PBEsol ΔSCF, scaled to measurement gives LiBaGa2AlN4 [I4/m] an est. first 4f-to-5d transition energy of Ce(III) in absorption of 2.10 eV.
PBEsol ΔSCF, scaled to measurement predicts that YBO3 [R-3c] has an est. first 4f-to-5d transition energy of Ce(III) in absorption of 3.73 eV.
r2SCAN+U ΔSCF, scaled to measurement gives AlYSr<sub>2</sub>Li<sub>4</sub>SiN<sub>6</sub> [Cm] an est. first 4f-to-5d transition energy of Ce(III) in absorption of 2.32 eV.
r2SCAN+U ΔSCF, scaled to measurement predicts that Ba2SrCa2Si2N6 [C2/c] has an est. first 4f-to-5d transition energy of Ce(III) in absorption of 1.54 eV.
PBEsol ΔSCF, scaled to measurement gives CaBaGeO<sub>4</sub> [Pnma] an est. first 4f-to-5d transition energy of Ce(III) in absorption of 3.20 eV.
r2SCAN+U ΔSCF, scaled to measurement predicts that La6Sc4Ga3Al2BO24 [I-4] has an est. first 4f-to-5d transition energy of Ce(III) in absorption of 2.05 eV.
r2SCAN+U ΔSCF, scaled to measurement gives W<sub>2</sub>MgCaO<sub>8</sub> [P2<sub>1</sub>/c] an est. first 4f-to-5d transition energy of Ce(III) in absorption of 3.40 eV.
r2SCAN+U ΔSCF, scaled to measurement predicts that cubic yttrium oxyfluoride [F-43m] has an est. first 4f-to-5d transition energy of Ce(III) in absorption of 3.47 eV.